First-principles data

We ran r²SCAN on Mn₂Pt₅Al (P4/mmm, #123) and found that its formation energy from the elements is -0.73 eV atom⁻¹. When FeRh5Ga4 (P4/mmm) is calculated with r2SCAN, from the Fermi surface, the ⟨ωp⟩ is 3.45 eV. When B20 PdAl is calculated with LDA, the bulk modulus is 178 GPa. When Ag2ZnAl (Pmm2) is calculated with r²SCAN, the magnetic moment is 0.00 Bohr magnetons per atom. We ran r2SCAN+rVV10 on the ordered Hg₀.₅Cd₀.₅Te₀.₅Se₀.₅(01-18) surface (R3m, #160) and found that its γ_surf is 0.32 J/m². When PbMgGa2N4 (I-42m) is calculated with r²SCAN, the density is 6.76 g/cm³, the E_hull (compound itself excluded from the hull) is 232 meV atom⁻¹ and the E_coh is 3.95 eV atom⁻¹. We ran r²SCAN on Ta₁₂Al (R-3m, #166) and found that its G is 52 GPa and its modulus of elasticity in tension is 144 GPa. We ran HSE06 with spin-orbit coupling on BiInTe₂ (R-3m, #166) and found that its k-space distance between the Weyl points nearest EF (HSE06) is 0.00 Å⁻¹ and its log10 of the conduction electron concentration in cm⁻³ at 300 K (HSE06) is 18.1. When Fe₄Ni₅ (I4/mmm, #139) is calculated with r²SCAN, the density is 8.54 g/cm³, the E_hull (compound itself excluded from the hull) is 30 meV atom⁻¹, the E_coh is 4.73 eV atom⁻¹ and the density of states at the Fermi energy is 0.98 per eV per atom. We ran r²SCAN on interstitial H in NdMg3 (Fm-3m) (remark: 4f moments left out) and found that its H binding energy (one added atom) is 0.20 eV, its effective volume of one added hydrogen atom is -0.6 Å^3 and its net cell magnetic moment change ΔM for one added H atom is 0.00 μ_B. When the Mg₁₆Ti₇SiO₃₂(110) surface (C2, #5) is calculated with r²SCAN (remark: may be polar), the γ_surf is 1.75 J/m². When the point defect Ge_Ag in Ag₂CdSnTe₃S (Cm, #8) is calculated with a hydrogen-like model (on r2SCAN+rVV10's band mass) (remark: a hydrogen-like estimate), the donor level below the CBM (DD-RSH-CAM) is 0.01 eV and the DD-RSH-CAM depth of the defect's deepest level from the nearer band edge is 0.01 eV. When pyrite-type osmium diselenide is calculated with r²SCAN, the bulk modulus is 172 GPa. When HfTeO₅ (P2₁/c, #14) is calculated with r²SCAN, the density is 7.60 g/cm³, the E_hull (compound itself excluded from the hull) is 36 meV atom⁻¹ and the E_coh is 5.41 eV atom⁻¹. When NaCl-type scandium monoantimonide is calculated with PBEsol, the bulk modulus is 73 GPa. In the lab, it shows a bulk modulus of 58 GPa. We ran r²SCAN on K₃GdF₆ (P2₁/c, #14) (remark: the magnetic order is undecided) and found that its magnetic moment is 0.70 Bohr magnetons per atom. We ran r2SCAN+U on the LaFeTeO₆(10-10) surface (P-31c, #163) and found that its γ_surf is 1.12 J/m². When the ScAlCO(10-10) surface (P6₃mc, #186) is calculated with band alignment in G0W0 (on r2SCAN's bands), the E_vac − E_VBM (G0W0, lowest-energy surface) is 4.87 eV and the EA (G0W0) is 2.29 eV. We ran r²SCAN on the Ca₃CePt₄(001) surface (Pm, #6) (remark: on the Ca side of (001), S next to Ca and Pt, H to Pt) and found that its DFT-r2SCAN energy of side-by-side H₂S dissociation products is -1.96 eV. When TmNi₂Si₂ (I4/mmm, #139) is calculated with r²SCAN, the density is 7.89 g/cm³, the E_hull (compound itself excluded from the hull) is -58 meV atom⁻¹ and the density of states at the Fermi energy is 0.60 per eV per atom. When Gd₂InGe₂ (P4/mbm, #127) is calculated with r²SCAN, the magnetic moment is 0.00 Bohr magnetons per atom. We ran the study of adsorption in HSE06+D4 (starting from r2SCAN+rVV10's structures) on the InVCl₃(11-20) surface (P6₃cm, #185) (slab: large) and found that its ΔE_ads(CO) at the HSE06-D4 level is -0.17 eV. We ran r²SCAN on SrZr₃O (Cmcm, #63) and found that its elongation ratio of the Wulff shape is 1.16, its Wulff shape flatness is 1.261, its dominant facet family's share of the equilibrium crystal shape (ECS) area is 31 %, its area-weighted mean surface energy from the Wulff construction is 1.04 J/m², its 5 nm particle formation energy is -0.755 eV atom⁻¹ and its equilibrium morphology sphericity is 0.93. When CaBi₄O₉ (P2/c, #13) is calculated with G0W0 with spin-orbit coupling, the calculated band gap Eg is 2.29 eV. We ran r²SCAN on the Ba₆Pd₂Ag(2-1-12) surface (P-31m, #162) and found that its γ_surf is 0.38 J/m². When the C40 niobium digermanide(11-21) surface is calculated with RPBE, the RPBE-calculated nitrogen adsorption energy ΔE_N* is -0.38 eV. We ran r2SCAN+U on BaEr₂NiO₅ (Immm, #71) and found that its average volume per atom is 13.4 A^3/atom. In experiments on it, the volume is 13.47 Å³/atom (294 K, diffraction). When Pt4Te3I4 (P-1) is calculated with HSE06+D3, the average volume per atom is 28.5 A^3/atom. We ran r²SCAN on Ti2Cr2C3 (C2/m) and found that its elongation ratio of the Wulff shape is 1.12, its Wulff shape flatness is 1.05, its dominant facet family's share of the equilibrium crystal shape (ECS) area is 66 %, its area-weighted mean surface energy from the Wulff construction is 2.002 J/m², its 5 nm particle formation energy is -0.346 eV atom⁻¹ and its equilibrium morphology sphericity is 0.83. When Li₅Ni₂CuN₃ (Amm2, #38) is calculated with r²SCAN, the density is 3.42 g/cm³, the E_hull (compound itself excluded from the hull) is 11 meV atom⁻¹, the E_coh is 3.60 eV atom⁻¹ and the density of states at the Fermi energy is 0.28 per eV per atom. We ran r²SCAN on orthorhombic bismuth metasilicate (Cmc2₁, #36) and found that its formation energy from the elements is -1.99 eV atom⁻¹. We ran r²SCAN on ZrPdAl₂ (Cmcm, #63) and found that its elongation ratio of the Wulff shape is 1.03, its Wulff shape flatness is 1.12, its dominant facet family's share of the equilibrium crystal shape (ECS) area is 30 %, its area-weighted mean surface energy from the Wulff construction is 1.775 J/m², its 5 nm particle formation energy is -0.527 eV atom⁻¹ and its equilibrium morphology sphericity is 0.96.